crystal & space group & case & method & remark & result & experiment \\
\hline
In$_{3}$Al$_{3}$SbP$_{2}$As$_{3}$ & P31m, trigonal & - & DFT (PBEsol) & - & lattice constant a 7.180 Å; lattice constant c 6.823 Å & - \\
2H-WTe2 & P63/mmc & sheet, 1 layer & DFT-LDA & - & calculated smallest direct gap 1.092 eV & - \\
Ti$_{2}$Ni$_{2}$In & P4$_{2}$/mnm, tetragonal & (1 0 0) face, 3.4 Å thick & DFT (PBEsol) & - & density of states within about 0.2 eV of the Fermi level 1.279 states/eV per atom & - \\
ZrSnSe$_{4}$ & P2/m, monoclinic & - & DFT-LDA & - & volume 24.6 Å³/atom & - \\
rocksalt sodium bromide & Fm$\bar{3}$m, cubic & (0 0 1) face, 5.9 Å thick & r2SCAN meta-GGA & doubtful: it includes the strain energy of another functional's geometry & surface energy 0.16 J/m2 & surface energy = 0.178 J/m² ((001) face, extrapolated to 0 K, cleavage or contact angle) \\
GaIn$_{3}$As$_{4}$ & R3m, rhombohedral & - & HSE06 hybrid DFT & - & calculated gap between filled and empty levels 0.137 eV & - \\
beta-cristobalite SiO2 & I-42d & - & non-SCC DFTB (tight binding) & - & volume 14.1 Å³/atom & SiO2 (P3221): volume = 12.56 Å³/atom (diffraction) \\
Ta$_{2}$NbB$_{2}$ & P4/mbm, tetragonal & - & DFT-LDA & doubtful: it includes the strain energy of another functional's geometry & energy of mixing from Nb3B2 and Ta3B2 in the P4/mbm structure 3.233 meV/atom & - \\